Simulation summary

- wurtzite GaP: PET-MAD-S 1.6 (machine-learned potential) VRH shear modulus G 50.30 GPa, VRH Young's modulus 124.6 GPa, elastic tensor component C11 152.8 GPa, elastic tensor component C12 50.72 GPa, elastic tensor component C13 32.29 GPa, elastic tensor component C33 178.8 GPa; vs experiment: GaP (F-43m): shear modulus 56.5 GPa, Young's modulus 140 GPa
- ordered Ge₀.₂Si₀.₈C in R3m, No. 160: PET-MAD-S 1.6 (machine-learned potential) VRH shear modulus G 170.3 GPa, VRH Young's modulus 398.9 GPa, elastic tensor component C11 464.1 GPa, elastic tensor component C12 91.51 GPa, elastic tensor component C13 51.97 GPa, elastic tensor component C33 499.7 GPa
- beta-InSe: PBE+D4+SOC VRH shear modulus G 14.47 GPa, VRH Young's modulus 36.98 GPa, elastic tensor component C11 63.05 GPa, elastic tensor component C12 21.16 GPa, elastic tensor component C13 12.79 GPa
- LiMn2O3 in C2/c: MACE-MPA-0 (machine-learned potential) (remark: not the ground state) VRH shear modulus G 50.23 GPa, VRH Young's modulus 132.1 GPa, Poisson's ratio (Voigt–Reuss–Hill average) 0.315, isotropic aggregate VP 6.537 km s⁻¹, isotropic aggregate VS 3.396 km s⁻¹, Debye temperature from elastic constants 517.2 K
- ordered Hf₀.₂₅Zr₀.₇₅O₂ in P2, No. 3: MACE-MPA-0 (machine-learned potential) VRH shear modulus G 66.37 GPa, VRH Young's modulus 174.3 GPa, Poisson's ratio (Voigt–Reuss–Hill average) 0.313, isotropic aggregate VP 6.246 km s⁻¹, isotropic aggregate VS 3.260 km s⁻¹, Debye temperature from elastic constants 463.5 K
- hexagonal-diamond Ge in P63/mmc: PBEsol (remark: doubtful) VRH shear modulus G 48.26 GPa, VRH Young's modulus 116.7 GPa, elastic tensor component C11 141.3 GPa, elastic tensor component C12 38.46 GPa, elastic tensor component C13 22.10 GPa, elastic tensor component C33 152.4 GPa; vs experiment: Ge (Fd-3m): shear modulus 52 GPa (300 K, sqrt(C44(C11-C12)/2) from single-crystal constants), Young's modulus 132 GPa
- YSc₂Al₂Sb₅ in R3m, No. 160: MACE-MPA-0 (machine-learned potential) VRH shear modulus G 28.57 GPa, VRH Young's modulus 73.19 GPa, elastic tensor component C11 85.69 GPa, elastic tensor component C12 30.38 GPa, elastic tensor component C13 43.75 GPa, elastic tensor component C33 98.67 GPa
- LuW₆Sn₆ in P6/mmm, No. 191: PET-OMat-S (machine-learned potential) VRH shear modulus G 67.54 GPa, VRH Young's modulus 176.5 GPa, elastic tensor component C11 262.6 GPa, elastic tensor component C12 118.4 GPa, elastic tensor component C13 77.57 GPa, elastic tensor component C33 296.9 GPa
- Sn₂SiGe₃ in Cm, No. 8: PET-OMAD-S (machine-learned potential) VRH shear modulus G 28.90 GPa, VRH Young's modulus 73.90 GPa, Poisson's ratio (Voigt–Reuss–Hill average) 0.279, hardness (Vickers, empirical estimate) 4.364 GPa, isotropic aggregate VP 4.264 km s⁻¹, isotropic aggregate VS 2.362 km s⁻¹
- InCu₇O₄ in C2/m, No. 12: MACE-MPA-0 (machine-learned potential) VRH shear modulus G 8.01 GPa, VRH Young's modulus 23.10 GPa, Poisson's ratio (Voigt–Reuss–Hill average) 0.441, isotropic aggregate VP 3.575 km s⁻¹, isotropic aggregate VS 1.158 km s⁻¹, Debye temperature from elastic constants 161.2 K
- Co₃Pb₂ in R3̄m, No. 166: PET-OMat-S (machine-learned potential) VRH shear modulus G 25.96 GPa, VRH Young's modulus 68.97 GPa, elastic tensor component C11 115.1 GPa, elastic tensor component C12 65.67 GPa, elastic tensor component C13 41.20 GPa, elastic tensor component C33 89.40 GPa
- InB₄AsSb₄ in R3m, No. 160: MACE-MPA-0 (machine-learned potential) VRH shear modulus G 14.55 GPa, VRH Young's modulus 40.06 GPa, elastic tensor component C11 121.8 GPa, elastic tensor component C12 52.14 GPa, elastic tensor component C13 33.01 GPa, elastic tensor component C33 55.19 GPa
- B2 CsBr: PBE VRH shear modulus G 8.72 GPa, VRH Young's modulus 22.48 GPa, elastic tensor component C11 33.51 GPa, elastic tensor component C12 9.86 GPa, elastic tensor component C44 7.10 GPa; vs experiment: shear modulus 8.6 GPa, Young's modulus 22.39 GPa (CsCl structure, polycrystal, 298 K, Voigt-Reuss-Hill average of single-crystal constants, from single-crystal elastic constants), C11 30.63 GPa (CsCl type, single crystal, 298 K, adiabatic), C12 8.27 GPa (CsCl type, single crystal, 286 K), C44 7.6 GPa (single crystal, 298 K, adiabatic)
- wurtzite Si₀.₅Ge₀.₅: PET-MAD-S 1.6 (machine-learned potential) VRH shear modulus G 49.00 GPa, VRH Young's modulus 122.1 GPa, energy relative to the P3m1 phase 4.95 meV per atom
- Al₃As₂Sb in P3m1, No. 156: SevenNet-l3i5 (machine-learned potential) VRH shear modulus G 26.66 GPa, VRH Young's modulus 69.38 GPa, elastic tensor component C11 95.61 GPa, elastic tensor component C12 37.94 GPa, elastic tensor component C13 38.15 GPa, elastic tensor component C33 103.7 GPa
- RuCo₂PdSi₈ in Pmmm, No. 47: MACE-MPA-0 (machine-learned potential) VRH shear modulus G 35.89 GPa, VRH Young's modulus 100.3 GPa
- Hf₂TiC₂N in P3̄m1, No. 164: MACE-MPA-0 (machine-learned potential) VRH shear modulus G 181.7 GPa, VRH Young's modulus 437.9 GPa, elastic tensor component C11 498.0 GPa, elastic tensor component C12 137.7 GPa, elastic tensor component C13 123.8 GPa, elastic tensor component C33 462.9 GPa
- MgAs₂TiS₆ in R3, No. 146: PET-OMat-S (machine-learned potential) VRH shear modulus G 14.36 GPa, VRH Young's modulus 36.40 GPa, elastic tensor component C11 55.77 GPa, elastic tensor component C12 22.25 GPa, elastic tensor component C13 10.17 GPa, elastic tensor component C33 43.17 GPa
- Ga4AlN5 in R3m: PET-MAD-S 1.6 (machine-learned potential) VRH shear modulus G 114.8 GPa, VRH Young's modulus 287.5 GPa, elastic tensor component C11 382.0 GPa, elastic tensor component C12 116.3 GPa, elastic tensor component C13 81.00 GPa, elastic tensor component C33 416.2 GPa
- Nb5P6 in P63/mcm: PET-OMat-S (machine-learned potential) VRH shear modulus G 54.35 GPa, VRH Young's modulus 140.9 GPa, elastic tensor component C11 172.5 GPa, elastic tensor component C12 79.36 GPa, elastic tensor component C13 92.16 GPa, elastic tensor component C33 168.2 GPa
- ordered AlP₀.₅As₀.₅ in Pmn2₁, No. 31: PET-OMAD-S (machine-learned potential) VRH shear modulus G 38.83 GPa, VRH Young's modulus 99.41 GPa
- CoRu₃Ge₂Si₂ in Pm, No. 6: MACE-MPA-0 (machine-learned potential) VRH shear modulus G 97.35 GPa, VRH Young's modulus 247.9 GPa, Poisson's ratio (Voigt–Reuss–Hill average) 0.273, isotropic aggregate VP 6.101 km s⁻¹, isotropic aggregate VS 3.408 km s⁻¹, Debye temperature from elastic constants 469.2 K
- Li8GeO6 in R-3: rigid-ion Morse (force field) VRH shear modulus G 41.32 GPa, VRH Young's modulus 113.1 GPa, elastic tensor component C11 187.7 GPa, elastic tensor component C12 130.0 GPa, elastic tensor component C13 96.93 GPa, elastic tensor component C33 272.2 GPa
- Fe₃Co₃Pb₂C₂ in P4̄m2, No. 115: PET-OMat-S (machine-learned potential) VRH shear modulus G 64.10 GPa, VRH Young's modulus 164.1 GPa, relative energy vs. Pmmm ordering -1.572 meV per atom, Poisson's ratio (Voigt–Reuss–Hill average) 0.280, isotropic aggregate VP 4.379 km s⁻¹, isotropic aggregate VS 2.421 km s⁻¹
- Al₂GeSiO₇ in Cm, No. 8: MACE-MPA-0 (machine-learned potential) VRH shear modulus G 79.02 GPa, VRH Young's modulus 203.7 GPa
- AlBNAs in P6̄m2, No. 187: PET-MAD-S 1.6+D3(BJ) (machine-learned potential) (remark: doubtful: it relaxed to a cell whose proportions differ from the given one's by over 8%) VRH shear modulus G 42.37 GPa, VRH Young's modulus 106.8 GPa, elastic tensor component C11 415.3 GPa, elastic tensor component C12 153.0 GPa, elastic tensor component C13 -7.14 GPa, elastic tensor component C33 26.34 GPa
- Ta2NbC3 in P-6m2: PET-OMat-S (machine-learned potential) VRH shear modulus G 61.49 GPa, VRH Young's modulus 169.5 GPa, Poisson's ratio (Voigt–Reuss–Hill average) 0.378
- Cd₄BeTe₅ in R3m, No. 160: PET-MAD-S 1.6 (machine-learned potential) VRH shear modulus G 13.80 GPa, VRH Young's modulus 37.15 GPa, elastic tensor component C11 58.79 GPa, elastic tensor component C12 29.48 GPa, elastic tensor component C13 27.81 GPa, elastic tensor component C33 76.78 GPa
- hexagonal NbSi₂: MACE-MPA-0 (machine-learned potential) VRH shear modulus G 135.0 GPa, VRH Young's modulus 338.3 GPa, elastic tensor component C11 387.2 GPa, elastic tensor component C12 104.8 GPa, elastic tensor component C13 155.2 GPa, elastic tensor component C33 475.3 GPa; vs experiment: shear modulus 153.2 GPa (single crystal, resonant ultrasound spectroscopy), Young's modulus 362 GPa, C11 380.2 GPa (single crystal, resonant ultrasound spectroscopy), C12 75.9 GPa (single crystal, resonant ultrasound spectroscopy), C13 88.3 GPa (single crystal, resonant ultrasound spectroscopy), C33 468 GPa (single crystal, resonant ultrasound spectroscopy)
- Ti₂IrPdSi₄ in Pm, No. 6: PET-OMat-S (machine-learned potential) VRH shear modulus G 41.70 GPa, VRH Young's modulus 114.7 GPa
- Al₂GaP₂As in Cm, No. 8: PET-OMat-S (machine-learned potential) VRH shear modulus G 44.15 GPa, VRH Young's modulus 110.3 GPa, Poisson's ratio (Voigt–Reuss–Hill average) 0.249, hardness (Vickers, empirical estimate) 6.667 GPa, isotropic aggregate VP 6.317 km s⁻¹, isotropic aggregate VS 3.650 km s⁻¹
- Ga₂AlAs₃ in P3m1, No. 156: r2SCAN VRH shear modulus G 47.54 GPa, VRH Young's modulus 117.6 GPa, Poisson's ratio (Voigt–Reuss–Hill average) 0.236, hardness (Vickers, empirical estimate) 7.179 GPa, isotropic aggregate VP 5.387 km s⁻¹